First-principles data

When rhombohedral CGe₄Si₄Zr (R3m, No. 160) is calculated with DFT (PBEsol), the average volume per atom is 19.8 Å3/atom.
When cubic strontium magnesium tungstate (Fm3̄m, No. 225) is calculated with MACE-MPA-0 (machine-learned potential), the average volume per atom is 12.9 Å3/atom.
When tetragonal STeZn₂ (P4̄m2, No. 115) is calculated with DFT (PBE), the average volume per atom is 24.6 Å3/atom.
We ran MACE-MPA-0 (machine-learned potential) on cubic HfW₄Zr (F4̄3m, No. 216) (ε_biax = +4.5% in the (001) plane) and found that its average volume per atom is 19.4 Å3/atom.
We ran DFT-LDA on trigonal GaIn₂Sb₃ (P3m1, No. 156) (ε_biax = +1% in the (0001) plane) and found that its average volume per atom is 32.2 Å3/atom.
When tetragonal MoO₆Re (P42₁2, No. 90) is calculated with DFT-LDA, the average volume per atom is 13.0 Å3/atom.
When MnFeCo3Ni3 (P-4m2) (-3% biaxial strain in the (001) plane) is calculated with DFT (PBEsol), the average volume per atom is 10.3 Å3/atom.
When YAlO3 (P63/mmc) is measured, the volume is 12.34 Å³/atom (diffraction). We ran SevenNet-l3i5 (machine-learned potential) on YAH (yttrium monoaluminate) and found that its average volume per atom is 12.1 Å3/atom.
We ran DFT (PBE) on rhombohedral AuO₂Tl (R3̄m, No. 166) and found that its average volume per atom is 15.0 Å3/atom.
When tetragonal Hg₂MgTe₃ (I4̄m2, No. 119) (under uniaxial strain of -2.4% in the [110] direction) is calculated with DFT (PBEsol), the average volume per atom is 34.0 Å3/atom.
When monoclinic HfMoSe₄ (P2/m, No. 10) is calculated with PBE+D3(BJ), the average volume per atom is 21.2 Å3/atom.
When cubic hafnium(IV) telluride (Fd3̄m, No. 227) is calculated with MACE-MPA-0 (machine-learned potential), the average volume per atom is 32.5 Å3/atom.
When trigonal zinc silicon nitride (P3m1, No. 156) (pressure: 5 GPa) is calculated with DFT (PBEsol), the average volume per atom is 10.2 Å3/atom.
We ran PBE+D3(BJ) on trigonal Hf₃S₂Se₃Te (P3m1, No. 156) and found that its average volume per atom is 23.9 Å3/atom.
We ran BLYP+D3(BJ) on hexagonal Cu₂GaInO₄ (P6̄m2, No. 187) (under uniaxial strain of +0.75% in the [0001] direction) and found that its average volume per atom is 12.9 Å3/atom.
We ran PET-MAD-S 1.6 (machine-learned potential) on rhombohedral Ge₂TiZr (R3̄m, No. 166) (under uniaxial strain of -1.6% in the [0001] direction) and found that its average volume per atom is 18.7 Å3/atom.
In experiments on BiFeO3 (R3c), the volume is 12.40 Å³/atom (10 K, diffraction). We ran CHGNet 0.3.0 (machine-learned potential) on rhombohedral bismuth iron oxide and found that its average volume per atom is 12.8 Å3/atom.
As measured, unstrained HfN (Fm-3m) has a volume of 11.53 Å³/atom (diffraction). We ran DFT (PBE) on cubic hafnium(III) nitride (F4̄3m, No. 216) (ε_biax = -1.2% in the (001) plane) and found that its average volume per atom is 14.4 Å3/atom.
When trigonal S₆TaTe₂W₃ (P3m1, No. 156) (under uniaxial strain of +1.5% in the [11̄00] direction) is calculated with PBE+D3(BJ), the average volume per atom is 19.2 Å3/atom.
When rhombohedral CdS₃Sn (R3m, No. 160) (under uniaxial strain of +3% in the [11̄00] direction) is calculated with DFT-LDA, the average volume per atom is 20.8 Å3/atom.
When tetragonal gold dioxide (I4₁/amd, No. 141) is calculated with r2SCAN meta-GGA, the average volume per atom is 13.7 Å3/atom.
We ran r2SCAN meta-GGA on orthorhombic GaInSeTe (Fmmm, No. 69) and found that its average volume per atom is 28.8 Å3/atom.
Experimentally, ReSTe (F-43m) has a volume of 21.19 Å³/atom (diffraction). We ran PBE+D3(BJ) on rhombohedral ReSTe (R3m, No. 160) and found that its average volume per atom is 19.8 Å3/atom.
Measurements on AlN (P63mc) find a volume of 10.43 Å³/atom (diffraction). When wurtzite aluminium nitride is calculated with DFT (PBEsol), the average volume per atom is 10.5 Å3/atom.